When the (0001) surface of InTaS2 (P-6m2) is calculated with r2SCAN (remark: on (0001), next to In), the barrier to splitting gaseous H2 in r2SCAN is 1.654 eV, the transition-state energy for splitting H2 in r2SCAN is 1.65 eV and the energy of H2's fragments side by side in r2SCAN is 1.29 eV.
We ran r2SCAN on Mn2FeSi (F-43m, cubic) and found that its surface energy of the lowest termination of the easiest face is 2.07 J/m².
We ran r2SCAN+rVV10 on the (210) surface plane of Ga3AlSb4 (P-43m, cubic) and found that its surface energy is 0.86 J/m².
We ran r2SCAN on Gd3Y5O12 (P1) (remark: the magnetic order is undecided) and found that its largest atomic moment is 6.85 μB, its magnetisation is 0.27 T and its lead of parallel spins over the best other order is -2 meV per magnetic atom.
When the (01-18) surface plane of Zr4CuC2N (R-3m, rhombohedral) is calculated with r2SCAN, the work function is 3.34 eV.
We ran r2SCAN+rVV10 on the (102) surface of AgMg2AlSe4 (I-42m) and found that its surface energy is 0.62 J/m².
When the (201) surface plane of CdSnBr4 (C2/m, monoclinic) is calculated with r2SCAN+rVV10, the surface energy is 0.15 J/m².
We ran r2SCAN on Fe10AlB3 (Fm-3m, cubic) and found that its density is 6.82 g/cm³, its energy above competing phases is 90 meV/atom, its cohesive energy is 5.04 eV/atom and its states at Fermi level is 0.44 per eV per atom.
When KCaFe4P4 (P4/mmm, tetragonal) is calculated with r2SCAN, the density is 4.13 g/cm³, the energy above competing phases is 9 meV/atom, the cohesive energy is 4.13 eV/atom and the states at Fermi level is 0.42 per eV per atom.
We ran RPBE on TaRhSi (Pnma, orthorhombic) (slab: large) and found that its adsorption energy of OH by RPBE is -1.27 eV.
We ran r2SCAN+rVV10 on CuZn2AlS4 (I-42m, tetragonal) and found that its computed band gap is 2.22 eV.
When the (20-1) surface of Na2Zn2Se3 (C2/c) is calculated with r2SCAN+rVV10, the ionization potential is 4.87 eV.
When MgCd2ZnTe4 (I-4, tetragonal) is calculated with the study of doping limits (r2SCAN, against HSE06's band edges), the p-type doping limit above the valence-band top is -0.08 eV and the n-type doping limit below the conduction-band bottom is -0.05 eV.
We ran r2SCAN on the (11-28) surface of DyPtAs (P63/mmc) and found that its surface energy is 1.12 J/m².
When the (103) surface plane of BaMg5Ag2 (Immm, orthorhombic) is calculated with RPBE, the adsorption energy of H by RPBE is -0.203 eV, the adsorption energy of CO by RPBE is -0.25 eV and the adsorption energy of H less that of CO by RPBE is 0.05 eV.
When alpha-quartz SiO2 is calculated with a learned potential, harmonic, on a structure that the potential relaxed and DFT didn't, the lowest optical phonon at Γ (negative if imaginary) by a learned potential is 134 cm⁻¹, the highest phonon at Γ without the LO shift by a learned potential is 1179 cm⁻¹, the lowest phonon among the waves that double the cell (negative if imaginary) by a learned potential is 55 cm⁻¹, the most imaginary phonon (negative, or 0 if there is none) by a learned potential is 0 cm⁻¹, the top of the phonon spectrum by a learned potential is 1264 cm⁻¹ and the mean phonon frequency by a learned potential is 575 cm⁻¹. Experiment gives SiO2 (P3221) a highest zone-centre phonon of 1157 cm⁻¹ (1.5 K, infrared reflectivity fit).
When P2Te3 (R-3m, rhombohedral) is calculated with r2SCAN+D4, the energy of formation is 0.20 eV per atom.
When K3Pt7B2 (R-3m) is calculated with r2SCAN, the computed band gap is 0.00 eV.
When Rb2Sn3O7 (Pnma) is calculated with r2SCAN, the density is 5.97 g/cm³, the energy above competing phases is -38 meV/atom and the cohesive energy is 4.45 eV/atom.
We ran r2SCAN on Ni2Be (I4/mmm, tetragonal) and found that its mean energy of a set of vacancies is 1.62 eV.
When the (30-31) surface plane of NiRh3 (P63/mmc, hexagonal) is calculated with r2SCAN, the surface energy is 2.31 J/m².
When the (210) surface plane of CaAuCd (Pnma, orthorhombic) is calculated with r2SCAN, the work function is 3.41 eV.
We ran r2SCAN+rVV10 on CoTaTe2 (P21/c) and found that its largest atomic moment is 1.05 μB, its magnetisation is 0.00 T, its size of the spin polarisation at Fermi level is 0.00 % and its lead of parallel spins over the best other order is -21 meV per magnetic atom.
When NbWO5 (P-1, triclinic) is calculated with HSEsol, the net moment is 0.00 μB per atom.